DFT results

C2 Si1 Ti1 [P3m1], point defect Nb_Ti (site 2 of 3), 1 in 9
functional: PBEsol
lattice constant a: 3.177 Å
lattice constant c: 15.98 Å
mean distance from the doped site to its 4 nearest neighbours: 2.023 Å
change in volume per atom: 0.633 %

S1 Sc1, (110)-oriented slab, about 11 Å thick
functional: PBEsol
lattice constant a: 3.643 Å
lattice constant b: 5.153 Å
mean distance to the nearest neighbour: 2.520 Å
height between the outermost atoms: 9.312 Å

B6 La1 [Pm3̄m], point defect N_B, 1 in 24
functional: PBEsol
lattice constant a: 4.114 Å
mean distance from the doped site to its 5 nearest neighbours: 1.694 Å
change in volume per atom: -1.266 %

Co1 Ni3 O4 [P2/m]
functional: PBEsol
lattice constant a: 5.079 Å
lattice constant b: 2.876 Å
lattice constant c: 5.102 Å

Mg1 Se2 Zn1 [R3̄m]
functional: r²SCAN
lattice constant a: 3.816 Å
lattice constant c: 18.68 Å

tetragonal SrTiO₃
functional: PBEsol
lattice constant a: 5.487 Å
lattice constant c: 7.809 Å
experiment: a = 5.511, c = 7.796 Å (diffraction)

InGa5As6 [Pmm2], Si substituting for Ga (site 1 of 3), 1 in 10
functional: PBEsol
lattice constant a: 4.083 Å
lattice constant b: 12.29 Å
lattice constant c: 5.715 Å
mean distance from the doped site to its 4 nearest neighbours: 2.417 Å
change in volume per atom: 0.424 %

Al1 Ga1 N1 P1 [P3m1]
functional: PBEsol
lattice constant a: 3.494 Å
lattice constant c: 11.50 Å

Ge1 Si1 Ti2 Y2 [P4mm]
functional: LDA
lattice constant a: 3.958 Å
lattice constant c: 7.485 Å

MgZnO2 [P3m1], N substituting for O (next to 1 Mg and 3 Zn), 2.78% N
functional: r²SCAN
lattice constant a: 3.269 Å
lattice constant c: 5.112 Å
mean distance from the doped site to its 4 nearest neighbours: 1.999 Å
change in volume per atom: 0.176 %

Ge1 O4 Si1 [P2₁]
functional: PBEsol
lattice constant a: 4.985 Å
lattice constant b: 5.024 Å
lattice constant c: 7.035 Å

Bi1 S1 Sb1 Te2, freestanding sheet
functional: PBEsol
lattice constant a: 4.168 Å
mean distance to the nearest neighbour: 2.909 Å
height between the outermost atoms: 7.167 Å
mean distance from S to its 3 nearest neighbours: 2.746 Å